Measurements on Ba2CoMoO6 (Fm-3m) find a volume of 13.22 Å³/atom (diffraction). We ran MACE-MPA-0 (machine-learned potential) on double perovskite Ba2CoMoO6 and found that its volume is 14.0 Å³/atom.

We ran PET-OMat-S (machine-learned potential) on fluorite-type PtSn$_2$ (remark: without LO-TO splitting) and found that its highest zone-center phonon is 129 cm-1.

We ran r²SCAN on B$_4$P$_2$AsSb in Pmm2 (uniaxial strain ε = +2% along [001]) and found that its theoretical smallest direct gap is 1.010 eV.

We ran SevenNet-0 (machine-learned potential) on cubic SrVO$_3$ ((111)-plane biaxial strain: +1%, cell clamped out of plane) and found that its energy relative to the unstrained cell is 2.281 meV/atom and its mean in-plane stress, positive in tension is 3.016 GPa.

We ran PBE on Nb$_3$VC$_2$ in P3m1 (+2.4% shear, axes [0001] and [11-20]) (remark: without LO-TO splitting) and found that its highest zone-center phonon is 633 cm-1.

We ran GFN1-xTB (tight binding) on IrNi3Si8 in R-3m (-2.4% biaxial strain in the (0001) plane) (remark: doubtful: it relaxed to a cell whose proportions differ from the given one's by over 8%) and found that its volume is 17.1 Å³/atom.

When Cd$_3$ZnS$_4$ in P-43m is calculated with PBEsol+D3(BJ), the shear modulus (Hill average) is 19.85 GPa, the Young's modulus (Hill average) is 54.47 GPa, the elastic constant C11 is 85.64 GPa, the elastic constant C12 is 63.35 GPa and the elastic constant C44 is 29.21 GPa.

When Mo$_2$S$_3$Te in P3m1 ((0001)-plane biaxial strain: -4.5%, cell clamped out of plane) is calculated with r²SCAN+D3(BJ), the mean distance to the nearest neighbour is 2.429 Å, the shortest distance from Mo to its first shell of neighbours is 2.367 Å and the longest distance from Mo to its first shell of neighbours is 2.685 Å.

We ran PBEsol on TaSbS5 in I4mm and found that its volume is 32.8 Å³/atom.

Measurements on unstrained NaI (Fm-3m) find a band gap of 5.9 eV (300 K, Tl-activated scintillator). When rock-salt NaI (under uniaxial strain of -4.5% in the [111] direction, other dimensions fixed) is calculated with PBEsol, the theoretical smallest direct gap is 3.570 eV.

When BaAl$_2$HfO$_6$ in R32 is calculated with SevenNet-l3i5+D3(BJ) (machine-learned potential), the volume is 10.8 Å³/atom.

We ran PBEsol on ScInGa2O6 in Cm and found that its formation energy is -2.20 eV/atom.

When ScY2AlO6 in R3 (on the lattice of ScIn2AlO6) is calculated with HSE03, the theoretical smallest direct gap is 6.229 eV.

When K$_2$PdC$_2$ in P-3m1 (ε$_{biax}$ = -2.25% in the (10-10) plane) is calculated with PBEsol (remark: doubtful), the static dielectric constant is 12.3.

When HfSiO$_4$ in Cmmm is calculated with MACE-MPA-0 (machine-learned potential), the bulk modulus is 230 GPa.

As measured, ZnSiO3 (ilmenite, R-3) has a density of 5.253 g/cm³ (X-ray density, powder X-ray diffraction). When ZnSiO$_3$ in R3m is calculated with PBE+D3(BJ), the lattice constant a is 2.917 Å, the lattice constant c is 21.50 Å, the density is 4.447 g/cm³ and the mean distance to the nearest neighbour is 1.856 Å.

We ran PET-OMAD-S (machine-learned potential) on YGaPSb in Pmm2 and found that its lowest optical phonon at the zone centre (negative if imaginary) is 32.10 cm⁻¹.

We ran LDA on VRuSi in F-43m and found that its density of states within about 0.2 eV of the Fermi level is 1.469 states/eV per atom, its mean Fermi velocity is 2.347 10⁵ m/s, its shear modulus (Hill average) is 33.00 GPa, its Young's modulus (Hill average) is 93.74 GPa, its elastic constant C11 is 237.6 GPa and its elastic constant C12 is 175.9 GPa.

When CuRh$_2$N$_2$Cl$_2$ in R3m is calculated with PET-OMAD-S (machine-learned potential), the elastic constant C44 is 20.54 GPa, the Poisson's ratio (Hill average) is 0.369, the longitudinal speed of sound in a polycrystal is 5.119 km/s, the transverse speed of sound in a polycrystal is 2.334 km/s and the elastic Debye temperature is 327.0 K.

When a 2D form of ScFeCl$_6$ (-1% in-plane biaxial strain) is calculated with PBEsol, the electron affinity is 6.62 eV.

When In$_3$GaP$_3$As in R3m (ε$_{biax}$ = +1% in the (0001) plane) is calculated with PBE, the volume is 26.4 Å³/atom.

When NbTe$_2$ in P6$_3$/mmc is calculated with PBE+D3(BJ), the density of states at the Fermi level is 1.115 states/eV per atom and the energy relative to the octahedral (1T) structure is -7.59 meV/atom.

Measurements on Ni (Fm-3m) find a saturation moment per atom of 0.6 μB (bulk value). When Ni is calculated with revPBE, the magnetic moment is 0.66 μB/atom.

We ran r²SCAN on NiPS3 in C2/m (+1% biaxial strain in the (001) plane) and found that its magnetic moment is 0.00 μB/atom.

When YRe$_2$SiC in Cmcm (+3% shear, axes [001] and [010]) is calculated with PBEsol, the density of states within about 0.2 eV of the Fermi level is 0.416 states/eV per atom, the energy relative to the unstrained cell is 3.204 meV/atom and the shear stress is 2.357 GPa.

We ran CHGNet 0.3.0+D3(BJ) (machine-learned potential) on Sc$_2$InN$_3$ in P-3m1 (uniaxial strain ε = -2% along [0001]) and found that its energy relative to the unstrained cell is 2.255 meV/atom and its uniaxial stress, positive in tension is -3.068 GPa.

We ran PBE on Sn$_3$Si in P-4m2 and found that its volume is 31.9 Å³/atom.

When Li$_5$NbO$_5$ in C2/m is calculated with vdW-DF-cx (remark: doubtful), the hole mass (harmonic mean over directions) is 1.868 m_e.

Experimentally, unstrained SiC (P3m1) has a volume of 10.34 Å³/atom (diffraction). We ran MEAM (force field) on 21R-SiC (uniaxial strain ε = +3% along [1-100]) and found that its volume is 10.5 Å³/atom.

We ran PBEsol on Nb$_3$TaO$_8$ in C222 and found that its density is 6.940 g/cm³, its mean distance to the nearest neighbour is 1.992 Å, its lattice constant a is 5.671 Å, its lattice constant b is 8.730 Å, its lattice constant c is 5.680 Å and its mean distance from the Ta site to its 6 nearest neighbours is 2.009 Å.

We ran SevenNet-0 (machine-learned potential) on Mg$_2$CuCd in Fm-3m and found that its lowest optical phonon at the zone centre (negative if imaginary) is 61.27 cm⁻¹.

We ran PBE on SnSi$_2$ in Fm-3m (remark: doubtful: it includes the strain energy of another functional's geometry) and found that its energy relative to the P-3m1 structure is 548.5 meV/atom.